Crystal & Symmetry & Case & lab value & Method & Remark & Result \\
\hline
CuAgNa2Te2 & No. 187 & - & - & HSE06 & - & electron effective mass m* 0.12 m_e \\
RbLi2BrCl2 & Immm & -1.6% uniaxial strain along [010] & - & TASK & - & theoretical lowest direct bandgap 8.248 eV \\
RhTa & No. 62 & - & - & SCAN & doubtful: it includes the strain energy of another functional's geometry & energy per atom referenced to the Pmma structure 43.08 meV per atom \\
ordered Sr0.5Ca0.5Mg2Al2N4 & No. 1 & - & - & r2SCAN & - & volume per atom 12.1 A^3/atom \\
C5H5BrNO4Re & No. 2 & at 3 GPa & - & HSE06+D3(BJ) & - & theoretical lowest direct bandgap 4.112 eV \\
SnSe & No. 221 & on the lattice of SnTe & unstrained SnSe (Pnma): band gap 0.9 eV (approximate) & WC & - & theoretical band gap Eg 0.00 eV \\
Co4Pt7 & No. 2 & - & - & EAM (force field) & - & modulus of rigidity (Hill average) 71.56 GPa; Young's modulus (Voigt–Reuss–Hill average) 196.9 GPa; Poisson's ratio (Voigt–Reuss–Hill average) 0.376; polycrystalline P-wave velocity 4.471 km s⁻¹; speed of sound (shear waves, polycrystal) 1.996 km s⁻¹; Debye temperature from elastic constants 281.9 K \\
ScAsTe & No. 129 & - & - & r²SCAN+SOC & - & density of electronic states g(E) within roughly 0.2 eV on either side of the Fermi level 0.364 states/eV per atom \\
Ag3Au2 & No. 71 & - & - & r2SCAN & - & density of electronic states g(E) within roughly 0.2 eV on either side of the Fermi level 0.236 states/eV per atom \\
AgH4C2N3Se2 & No. 14 & - & - & revPBE0 & - & theoretical band gap Eg 3.92 eV \\
K2SrPbI6 & Fm-3m & on the lattice of K2CaPbI6 & - & r2SCAN & - & electron effective mass m* 0.34 m_e \\
H4CrNBr3 & No. 173 & - & - & PBEsol+DMFT & - & largest long-lived d-shell local moment in the paramagnetic state 3.939 μB; instantaneous d-shell moment (maximum over sites) 3.993 μB \\
ReNb2ZrS8 & No. 156 & - & - & rev-vdW-DF2 & - & density of electronic states g(E) within roughly 0.4 eV on either side of the Fermi level 0.605 states/eV per atom \\
AuRhCo & No. 129 & - & - & MACE-MPA-0 (machine-learned potential) & without LO-TO splitting & highest phonon wavenumber at q = 0 (without LO–TO splitting) 204 1/cm \\
OsTa4 & No. 87 & - & - & mBEEF & - & density of electronic states g(E) within roughly 0.2 eV on either side of the Fermi level 0.565 states/eV per atom \\
Ti5Sc3N8 & No. 166 & +2% uniaxial strain along [1-100] & - & r2SCAN & - & ⟨ε⊥⟩ -0.409 % \\
Co2IrW & No. 63 & - & - & PBEsol+DMFT & - & largest long-lived d-shell local moment in the paramagnetic state 0.249 μB; instantaneous d-shell moment (maximum over sites) 1.466 μB; QP mass enhancement 1.425 \\
Ga2AlB2As5 & Cm & -1% biaxial strain in the (010) plane & - & HSE06 & - & theoretical band gap Eg 1.21 eV \\
GaAlAs2 & Pmc21 & - & - & PBEsol & doubtful & static dielectric constant ε0 13.3 \\
Al3CuRu2 & No. 123 & - & - & PBEsol & - & elastic constant C33 318.2 GPa; elastic constant C44 106.9 GPa; Poisson's ratio (Voigt–Reuss–Hill average) 0.255; polycrystalline P-wave velocity 6.675 km s⁻¹; speed of sound (shear waves, polycrystal) 3.828 km s⁻¹; Debye temperature from elastic constants 536.6 K \\
NaP3O4Br2 & No. 38 & - & - & HSE06 & - & formation energy -0.91 eV per atom \\
Hf2RuPt3Si4 & P-4m2 & at 15 GPa & - & PET-OMat-S (machine-learned potential) & - & volume per atom 15.0 A^3/atom \\
C14H14Cl2HgN2O & P-1 & - & - & r²SCAN+D3(BJ) & doubtful & hole effective mass mh* harmonically averaged over directions 2.947 m_e \\
TaBiBa2O6 & No. 12 & - & TaBiBa2O6 (R-3): band gap 3.2 eV (film, 40 nm, optical absorption) & HSE06 & - & theoretical band gap Eg 3.53 eV \\